compound & space group & case & measured & functional & remark & result \\
\hline
BaAuGe & P-6m2 & (11-20) surface, 4.4 Å film & - & DFT-HSE06 & - & work function φ 3.37 eV \\
hexagonal Sc$_3$PdAl$_3$Si$_2$ & P$\bar{6}$2m & (10$\bar{1}$0) slab, 22.8 Å thick & - & DFT-r2SCAN & - & surface formation energy 1.42 J m⁻² \\
orthorhombic Ca$_2$MnO$_4$ & Cmce & - & Ca2MnO4 (I41/acd): ordered moment = 2.6 μB (for Mn, 1.5 K, neutron powder diffraction) & DFT (LDA) & not the ground state & largest local spin magnetic moment μ$_{spin}$ 2.566 Bohr magnetons \\
AuPS$_2$ & - & sheet & - & DFT-r2SCAN & doubtful & valence band maximum below the vacuum level 5.04 eV \\